Computed values

| crystal | symmetry | system | method | remark | result | experiment |
|---|---|---|---|---|---|---|
| Pd2CuSn | P-6m2 | - | PET-OMat-S (machine-learned potential) | - | volume per atom 18.3 Å³ per atom | - |
| tetragonal TlRbSn₂I₆ | P4/mmm, #123 | - | DFT (PBE) | - | ΔH_f -0.80 eV atom⁻¹ | - |
| rhombohedral ordered LiTa₀.₅Nb₀.₅O₃ | R-3, #148 | ε_[11-20] = -1%, uniaxial | DFT (PBEsol) | - | strain energy per atom 0.857 meV/atom; uniaxial normal stress (compression negative) -2.212 GPa | - |
| orthorhombic Ag₂MgGeS₄ | Ama2, #40 | - | DFT (PBEsol) | - | theoretical density 4.201 g/cm³; average nearest-neighbor distance 2.321 Å; length of lattice vector a 8.041 Å; lattice constant b 7.971 Å; unit-cell parameter c 10.88 Å | - |
| rhombohedral BaSnO₂ | R3m, #160 | - | SCAN | doubtful: it includes the strain energy of another functional's geometry | ΔH_f -1.96 eV atom⁻¹ | - |
| Na4SSe | Amm2 | - | DFT (r2SCAN) | - | directionally averaged hole effective mass (harmonic mean) 0.563 m₀ | - |
| cubic PdCoNi₂ | F-43m, #216 | - | LAK | - | magnetic moment per atom 0.94 Bohr magnetons per atom | - |
| rhombohedral ordered InP₀.₈₇₅As₀.₁₂₅ | R3, #146 | - | DFT (PBEsol) | - | volume per atom 23.3 Å³ per atom | - |
| CsBa2AsCl2 | P-6m2 | - | DFT (PBE) | without LO-TO splitting | ω_max(Γ) 160 cm^-1 | - |
| trigonal Sn₂GeSe₆ | P-31m, #162 | - | SevenNet-0+D3(BJ) (machine-learned potential) | - | volume per atom 25.3 Å³ per atom | - |
| monoclinic Ge₂Si | C2/m, #12 | (001)-plane biaxial strain: +1%, cell clamped out of plane | Tersoff (force field) | without LO-TO splitting | ω_max(Γ) 483 cm^-1 | - |
| α-sodium disulfide | - | - | AM05 | - | average electron effective mass 0.37 m₀ | - |
| TaMnB4 | P63mc | spins ferromagnetic | DFT (PBE) | - | average DOS within approximately ±0.4 eV of the Fermi level 0.382 states/eV per atom; spin polarisation near the Fermi level 20.76 %; maximum local spin moment 1.463 μB | - |
| MnFe2NiB2 | Fmm2 | +3.6% shear strain between [100] and [010] | DFT (PBEsol) | - | average DOS within approximately ±0.2 eV of the Fermi level 0.635 states/eV per atom; spin polarisation near the Fermi level 8.94 %; maximum local spin moment 1.920 μB; strain energy per atom 5.383 meV/atom; shearing stress 5.504 GPa | - |
| monoclinic ordered W₀.₇₅Mo₀.₂₅Te₂ | Pm, #6 | ε_[100] = -3%, uniaxial | DFT-LDA | - | average DOS within approximately ±0.4 eV of the Fermi level 0.269 states/eV per atom | - |
| orthorhombic LiC | Immm, #71 | biaxial ε_∥ = +1%, (010) plane | PET-OMat-S (machine-learned potential) | - | volume per atom 11.9 Å³ per atom | unstrained LiC (Immm): volume = 11.99 Å³/atom (diffraction) |
| quartz (silica) | P3₂21, #154 | biaxial ε_∥ = +3%, (0001) plane | PET-OMat-S+D3(BJ) (machine-learned potential) | - | volume per atom 13.3 Å³ per atom | unstrained SiO2 (P3221): volume = 12.55 Å³/atom (diffraction) |
| monoclinic ordered Cs₁.₅K₀.₅AgSb | Pm, #6 | biaxial ε_∥ = -3%, (001) plane | revPBE | - | calculated band gap E_g 1.17 eV | - |
| tetragonal ThSb₂ (thorium diantimonide) | P4/nmm, #129 | biaxial ε_∥ = +1.5%, (110) plane | DFT (PBEsol) | - | volume per atom 29.2 Å³ per atom | unstrained ThSb2 (P4/nmm): volume = 28.97 Å³/atom (diffraction) |
| TiN (titanium nitride) | - | uniaxial [111] strain of +1.5%, laterally clamped | DFT (PBEsol) | - | average nearest-neighbor distance 2.113 Å; minimum first-shell distance around Ti 2.113 Å; first-shell Ti bond distance (max.) 2.113 Å | - |
| hexagonal Nb₂CPb | P6₃/mmc, #194 | - | DFT (PBEsol) | - | elastic stiffness c33 238.8 GPa; elastic stiffness c44 85.12 GPa; Hill-averaged Poisson ratio 0.287; polycrystalline longitudinal sound velocity 5.075 km s⁻¹; polycrystalline shear wave velocity 2.772 km s⁻¹; θ_D from elastic constants 364.2 K | - |
| hexagonal FeSb (iron monoantimonide) | P6₃/mmc, #194 | - | DFT (PBE) | - | intraband plasma frequency ω_p (E ∥ c) 4.068 eV; direction-averaged ρλ 10.21 10⁻¹⁶ Ω m²; ρλ figure of merit for basal-plane transport 9.388 10⁻¹⁶ Ω m²; c-axis resistivity–mean free path product 12.39 10⁻¹⁶ Ω m² | - |
| orthorhombic In₄N₃As | Pmm2, #25 | at a pressure of 10 GPa | DFT (PBEsol) | - | volume per atom 16.6 Å³ per atom | - |
| monoclinic NaCrO₂ (sodium chromite) | C2/m, #12 | biaxial ε_∥ = -3%, (001) plane | DFT (PBEsol) | - | volume per atom 9.6 Å³ per atom | - |
| hexagonal SiAs₂O₇ | P6₃/m, #176 | - | PBE+D3 | - | volume per atom 13.3 Å³ per atom | - |
| HT-clinoenstatite magnesium metasilicate | - | - | DFT-LDA | - | ΔH_f -3.19 eV atom⁻¹ | MgSiO3 (Pbca): formation enthalpy = -1546 kJ/mol (298.15 K, critical evaluation of calorimetric and phase-equilibrium data) |
| zhangpeishanite (BaFCl) | - | - | DFT (PBEsol) | without LO-TO splitting | ω_max(Γ) 283 cm^-1 | - |
| orthorhombic ordered Sn₀.₅Si₀.₅O₂ | Pmmm, #47 | at a pressure of 20 GPa | PBE+D3(BJ) | - | directionally averaged hole effective mass (harmonic mean) 1.643 m₀ | - |
| orthorhombic MgPbS₂ | Pmmn, #59 | - | DFT (PBEsol) | - | directionally averaged hole effective mass (harmonic mean) 0.386 m₀; Voigt–Reuss–Hill shear modulus 32.57 GPa; Hill Young's modulus E_H 83.80 GPa; Hill-averaged Poisson ratio 0.287; polycrystalline longitudinal sound velocity 4.392 km s⁻¹ | - |
| tetragonal ordered Sc₀.₅In₀.₅N | P4/mmm, #123 | - | HSE03 | - | calculated E_g^dir 1.929 eV | - |
| tetragonal ordered ZnS₀.₈Se₀.₂ | I-4m2, #119 | - | DFT-LDA | - | ΔH_f -0.81 eV atom⁻¹ | - |
| Li2NaBi | Fm-3m | - | DFT (PBEsol) | - | volume per atom 21.0 Å³ per atom | - |